First-principles data

wurtzite AlAs (P63mc), +2.4% uniaxial strain along [0001] by GW (G0W0@HSE06) => calculated minimum vertical band gap 3.042 eV; vs observed: unstrained AlAs (zincblende, F-43m): smallest direct gap = 3.02 eV (300 K)
beryllium zinc selenide BeZn₂Se₃ (P3m1), pressurized to 1 GPa by HSE06 => calculated minimum vertical band gap 3.022 eV
AlBP₂ (P4̄m2), ε = -1.5% along [110], all other strain components zero by HSE06 => calculated minimum vertical band gap 1.497 eV
ordered CuIn₀.₅Al₀.₅SSe (P1) by PBEsol => calculated minimum vertical band gap 0.514 eV
Ca2SeTe (P4/mmm) by B1WC => calculated minimum vertical band gap 2.635 eV
Cu2GaAlTe4 (I-4) by HSE06 => calculated minimum vertical band gap 1.649 eV; vs observed: Cu2GaAlTe4 (alloy, I-42d): band gap = 1.42 eV (nanostructure)
lead calcium sulfide PbCaS₂ (R3̄m) by HSE06 => calculated minimum vertical band gap 2.420 eV
In5GaAs2Sb4 (C2), +1.5% biaxial strain in the (001) plane by HISS => calculated minimum vertical band gap 0.344 eV, strain-induced change in total energy 5.238 meV/atom, average in-plane stress (tensile positive) 1.648 GPa
gold aluminum sulfide AuAlS₂ (C2/c), under biaxial strain of +0.75% in the (001) plane by TASK => calculated minimum vertical band gap 2.299 eV
CSe2 (Cmce), at 6 GPa by HISS => calculated minimum vertical band gap 1.951 eV
zinc silicon nitride (ZnSiN₂) (R3m) by HSE06+D3(BJ) => calculated minimum vertical band gap 2.094 eV
ordered In₀.₅Ga₀.₅BiS (Cm), strained +3.38% in shear between [001] and [010] by r²SCAN+D4 => calculated minimum vertical band gap 0.640 eV
Ag2Au2SnPbO4 (C2) by DD-r²SCANH => calculated minimum vertical band gap 1.994 eV
monoclinic silver carbonate, pressurized to 7.5 GPa by CAM-B3LYP => calculated minimum vertical band gap 6.102 eV
beta-selenium dioxide, under biaxial strain of -1.6% in the (001) plane by GW (G0W0@r²SCAN) => calculated minimum vertical band gap 5.912 eV
MgZrN2 (R-3m), +2% biaxial strain in the (0001) plane, other dimensions held by GW (G0W0@r²SCAN) => calculated minimum vertical band gap 3.028 eV
Sc2Se3 (R-3c) by MVS => calculated minimum vertical band gap 1.738 eV; vs observed: Sc2Se3 (Fddd): band gap = 2.13 eV
CaO₆Sb₂Sn (R3), strained +2.25% in shear between [11̄00] and [0001] by WC => calculated minimum vertical band gap 3.127 eV
AgCuHgSe₄Sn (I4̄) by HSE06 => calculated minimum vertical band gap 0.246 eV
monoclinic nickel diphosphide by PBEsol => calculated minimum vertical band gap 0.264 eV; vs observed: band gap = 0.5 eV (monoclinic, polycrystal, thermal gap, extrapolated to 0 K, resistivity versus temperature)
rock-salt gallium nitride, under biaxial strain of +1.5% in the (110) plane by HISS => calculated minimum vertical band gap 5.051 eV, strain-induced change in total energy 7.907 meV/atom, average in-plane stress (tensile positive) 9.052 GPa; vs observed: unstrained GaN (2H, P63mc): band gap = 3.39 eV (direct)
magnesium indium selenide (MgIn₂Se₄) (I4̄2m), biaxially strained by +1.6% in the (110) plane, cell otherwise fixed by HSE06 => calculated minimum vertical band gap 1.906 eV, strain-induced change in total energy 3.286 meV/atom, average in-plane stress (tensile positive) 1.100 GPa
magnesium oxide (MgO), under uniaxial strain of +0.8% in the [110] direction by WC => calculated minimum vertical band gap 4.629 eV; vs observed: unstrained MgO (Fm-3m): band gap = 7.67 eV (ground-state structure, not zinc-blende; at Γ)
magnesium cadmium sulfide MgCd₂S₃ (P3m1), biaxially strained by +3.6% in the (0001) plane, cell otherwise fixed by GLLB-SC => calculated minimum vertical band gap 2.918 eV
Cd3Zn3S5Te (P3m1) by HSE06 => calculated minimum vertical band gap 0.470 eV
ordered In₀.₂₅Ga₀.₂₅Al₀.₅P (P4̄2m), under uniaxial strain of +1.6% in the [001] direction by r²SCAN => calculated minimum vertical band gap 1.811 eV
barium bismuth oxide BaBi₂O₆ (P3̄1m) by SCAN0 => calculated minimum vertical band gap 3.726 eV; vs observed: optical gap = 1.93 eV (diffuse reflectance)
α-silver gallium oxide, under uniaxial strain of -1% in the [112̄0] direction by GW (G0W0@HSE06) => calculated minimum vertical band gap 3.808 eV; vs observed: unstrained AgGaO2 (β, Pna21): band gap = 2.1 eV
AlBN₂ (R3m) by HSE06 => calculated minimum vertical band gap 5.463 eV
Ba2TiSnO6 (Fm-3m) by CAM-B3LYP => calculated minimum vertical band gap 7.904 eV
cesium indium molybdenum oxide CsInMo₂O₈ (P3̄m1), constrained to the RbInMo₂O₈ lattice by DD-RSH-CAM => calculated minimum vertical band gap 8.308 eV
NaSnIrH6 (P3m1) by PBEsol => calculated minimum vertical band gap 1.719 eV